Ga2O4Sr [Pnma]
functional: DFT-r2SCAN
remark: without LO-TO splitting
highest optical phonon frequency at Γ: 636 cm-1

Ru5Ti [Cmmm]
functional: r2SCAN+SOC
density of states N(E) averaged over approximately E_F ± 0.2 eV: 0.988 states/eV per atom

Ag3CuIn2 [P2/m]
functional: SOGGA11
density of states N(E) averaged over approximately E_F ± 0.2 eV: 0.328 states/eV per atom

AgCuHgS4Si [I-4]
functional: TM
ΔH_f: -0.34 eV atom⁻¹

Cl6InLaLiNa [R3]
functional: MS0
ΔH_f: -1.93 eV atom⁻¹

stannite-type CuInMn2Se4, under biaxial strain of -2.25% in the (001) plane, other dimensions fixed
functional: AM05
net magnetic moment μ: 0.00 μB per atom

LaInF6 [R-3]
functional: DFT-r2SCAN
remark: without LO-TO splitting
highest optical phonon frequency at Γ: 590 cm-1

trigonal Se, (10-10)-plane biaxial strain: -2%
functional: r2SCAN+D3(BJ)
lowest zone-center optical phonon frequency (negative if imaginary): 108.8 cm-1
orientation-averaged phonon thermal conductivity at 300 K: 1.805 W/m-K
300 K lattice thermal conductivity (LTC) transverse to the c axis: 0.819 W/m-K
c-axis component of the lattice thermal conductivity tensor at 300 K: 3.776 W/m-K
direction-averaged lattice contribution to the thermal conductivity at 300 K with every element isotopically pure: 1.833 W/m-K
experiment: unstrained Se (A8, P3121): thermal conductivity = 4.52 W/(m K) (along c); unstrained Se (gray (trigonal), P3121): thermal conductivity = 1.31 W/(m K) (in the basal plane, 298 K); unstrained Se (hexagonal, P3121): thermal conductivity = 2.04 W/(m K) (298 K)

Al2Hg2Sr [I4/mmm]
functional: DFT-PBEsol
theoretical band gap: 0.00 eV

CdHg5S4Te2 [P3m1], +3% uniaxial strain along [11-20]
functional: SOGGA
lowest zone-center optical phonon frequency (negative if imaginary): 14.16 cm-1

IrO12Sm6 [R-3]
functional: mBEEF
remark: doubtful: it includes the strain energy of another functional's geometry
ΔH_f: -2.85 eV atom⁻¹

ordered Zr0.5Ti0.5CuSi2 [P4mm]
functional: DFT-r2SCAN
ΔH_f: -0.48 eV atom⁻¹

MoRuTaV [P4mm]
functional: MACE-MPA-0 (machine-learned potential)
lowest zone-center optical phonon frequency (negative if imaginary): 130.0 cm-1

HfNi2Si3 [P-4m2]
functional: DFT-r2SCAN
D_calc: 7.156 g cm⁻³
average nearest-neighbor distance ⟨d_NN⟩: 2.408 Å
a: 3.936 Å
length of lattice vector c: 5.693 Å
average distance from the Hf site to its 4 nearest neighbors: 2.498 Å

ScAg2Si2 [I4/mmm]
functional: DFT-HSE06
density of states N(E) averaged over approximately E_F ± 0.2 eV: 0.200 states/eV per atom
modulus of rigidity (Hill average): 43.38 GPa
Hill-averaged Young's modulus: 114.7 GPa
C11: 142.1 GPa
C12: 91.12 GPa
C13: 79.61 GPa

Cs2CaCdBr6 [Fm-3m]
functional: DFT-r2SCAN
remark: without LO-TO splitting
highest optical phonon frequency at Γ: 204 cm-1

ordered Hf0.5Zr0.5B2 [Pmmm], 1:1 superlattice
functional: DFT-r2SCAN
ΔH_f: -1.07 eV atom⁻¹

CoSn2 [I4/mcm], uniaxially strained by -3% along [110]
functional: CHGNet 0.3.0 (machine-learned potential)
mean atomic volume: 18.8 Å3/atom
experiment: unstrained CoSn2 (I4/mcm): volume = 18.42 Å³/atom (diffraction)

Hf3ZrNb2N6 [P-6m2]
functional: DFT-PBEsol
mean atomic volume: 11.1 Å3/atom

ordered Ga0.25Al0.75As0.5P0.25Sb0.25 [Cm]
functional: DFT-HSE06
ΔH_f: -0.49 eV atom⁻¹

ordered Ga0.4Sc0.4Al0.2N [R3m], pressure: 6 GPa
functional: r2SCAN+D3(BJ)-ATM
direction-averaged optical dielectric constant: 7.796
directionally averaged long-wavelength refractive index: 2.792

AsBaHgK [F-43m]
functional: DFT-HSE06
ΔH_f: -0.69 eV atom⁻¹

RbKBaSnI6 [R3]
functional: rev-vdW-DF2
harmonic average of the effective mass of holes over crystal directions: 1.609 m₀
K2BaSnI6–Rb2BaSnI6 mixing energy (R3 endmembers as reference): 1.974 meV/atom

ordered Mg0.25Hg0.75O [Cmmm]
functional: DFT-PBEsol
density of states N(E) averaged over approximately E_F ± 0.4 eV: 0.142 states/eV per atom
highest phonon frequency at q = 0 for the cell used in the calculation: 408.9 cm-1